{"compound": "SnTiS4", "space_group": "No. 10", "system": "2D slab, 1 layer", "method": "RPBE", "ionization potential [eV]": 6.1}
{"compound": "CdSiN2", "space_group": "R3m", "system": "(11-20) surface, 9.5 Å film", "method": "WC", "ionization potential [eV]": 5.1}
{"compound": "Sn3SiS8", "system": "neutral vacant S site (site 2 of 3) in a sheet, 24-atom cell", "method": "rev-vdW-DF2", "remark": "doubtful", "ionization potential [eV]": 6.1}
{"compound": "1T-tin disulfide", "system": "2D slab, 5 layers", "method": "rev-vdW-DF2", "ionization potential [eV]": 6.8, "expt.": "SnS2 (P-3m1): ionisation energy 6.44 eV (single crystal, 300 K, slight surface contamination, possible band bending, XPS)"}
{"compound": "rock-salt AgCl", "space_group": "Fm-3m", "system": "(001) surface, 11.2 Å film", "method": "r2SCAN", "ionization potential [eV]": 5.8, "expt.": "AgCl (Fm-3m): ionisation energy 6 eV (photoemission threshold)"}
{"compound": "Si2GeN4 (0 1 0) surface", "space_group": "No. 11", "system": "4.4 Å film", "method": "HSE06@PBE", "ionization potential [eV]": 6.7}
{"compound": "ZnCd2MgS4 (11-20) surface", "space_group": "No. 156", "system": "8.0 Å film", "method": "PBEsol", "ionization potential [eV]": 6.2}
{"compound": "LaCuOSe", "space_group": "P4/nmm", "system": "(100) surface, 8.0 Å film", "method": "PBEsol", "ionization potential [eV]": 3.7}
{"compound": "GeBiSbTe4", "space_group": "R3m", "system": "sheet, 1 layer", "method": "LDA", "remark": "doubtful", "ionization potential [eV]": 4.6}
{"compound": "Mo2S3Te", "system": "2D slab", "method": "PBEsol", "remark": "doubtful", "ionization potential [eV]": 6.1}
{"compound": "Sn4SeS3", "space_group": "No. 6", "system": "2D slab, 2 layers", "method": "PBEsol", "remark": "doubtful", "ionization potential [eV]": 4.2}
{"compound": "beta-gallium selenide", "space_group": "No. 194", "system": "2D slab, 3 layers", "method": "PBEsol+D3", "ionization potential [eV]": 5.2, "expt.": "GaSe (phase not stated): ionisation energy 5.4 eV"}
{"compound": "rock-salt PbTe", "space_group": "Fm-3m", "system": "(001) surface, 12.9 Å film", "method": "HSE06", "ionization potential [eV]": 4.9, "expt.": "PbTe (Fm-3m): ionisation energy 5 eV (photoemission threshold)"}
{"compound": "antimony(III) telluride", "space_group": "No. 166", "system": "2D slab, 1 layer", "method": "PBEsol+D3(BJ)", "ionization potential [eV]": 4.9}
{"compound": "GaS", "system": "sheet", "method": "PBEsol", "ionization potential [eV]": 6.3}
{"compound": "wurtzite indium phosphide (10-10) surface", "system": "3.6 Å film", "method": "HSE06@PBE", "ionization potential [eV]": 5.7, "expt.": "InP (F-43m): ionisation energy 5.7 eV (photoemission threshold)"}
{"compound": "NaAsF6", "space_group": "Fm-3m", "system": "(001) surface, 8.1 Å film", "method": "PBEsol", "ionization potential [eV]": 9.8}
{"compound": "Pb3K2C3O9F2", "space_group": "No. 194", "system": "2D slab, 2 layers", "method": "PBE+D3(BJ)", "ionization potential [eV]": 5.1}
{"compound": "α-cristobalite silica (1 0 1) surface", "system": "8.0 Å film", "method": "HSE06@PBE", "ionization potential [eV]": 10.0, "expt.": "SiO2 (amorphous): ionisation energy 9.4 eV"}
{"compound": "zinc-blende boron nitride (1 1 0) surface", "system": "12.8 Å film", "method": "HSE06@PBE", "ionization potential [eV]": 7.6}
{"compound": "SnC", "space_group": "P3m1", "system": "(11-20) surface, 3.5 Å film", "method": "LDA", "ionization potential [eV]": 4.4}
{"compound": "CdCl2-type cobalt(II) chloride", "system": "2D slab, 3 layers", "method": "HSE06", "ionization potential [eV]": 8.0}
{"compound": "Ge2N2O (0 1 0) surface", "space_group": "No. 36", "system": "8.8 Å film", "method": "PBEsol", "ionization potential [eV]": 6.6}
{"compound": "Zn3Cd2S3Se2 (11-20) surface", "space_group": "No. 160", "system": "7.9 Å film", "method": "PBEsol", "ionization potential [eV]": 6.0}
{"compound": "TlGaTe2", "space_group": "I4/mcm", "system": "(100) surface, 8.4 Å film", "method": "PBEsol", "ionization potential [eV]": 5.3}
{"compound": "BaNCSCl (0 1 0) surface", "space_group": "No. 11", "system": "4.6 Å film", "method": "PBE", "ionization potential [eV]": 6.4}
{"compound": "BO2N", "space_group": "Pmm2", "system": "sheet, 1 layer", "method": "HSE06@PBE", "remark": "doubtful", "ionization potential [eV]": 8.7}
{"compound": "orthorhombic germanium monosulfide", "system": "2D slab, 1 layer", "method": "LDA", "remark": "doubtful: it relaxed to a cell whose proportions differ from the given one's by over 8%", "ionization potential [eV]": 4.6, "expt.": "GeS (orthorhombic (GeS-type, Pnma)): ionisation energy 5.7 eV (photoemission)"}
{"compound": "Na6PbO5", "space_group": "I4mm", "system": "(100) surface, 7.8 Å film", "method": "PBE", "ionization potential [eV]": 3.7}
{"compound": "Cd2PCl", "space_group": "P3m1", "system": "(11-20) surface, 8.6 Å film", "method": "PBE+D3(BJ)", "ionization potential [eV]": 5.3}
{"compound": "anatase hafnia (1 1 0) surface", "system": "4.2 Å film", "method": "BLYP", "ionization potential [eV]": 4.9}
{"compound": "Pt3SSe5", "system": "2D slab", "method": "r2SCAN", "remark": "doubtful", "ionization potential [eV]": 5.9}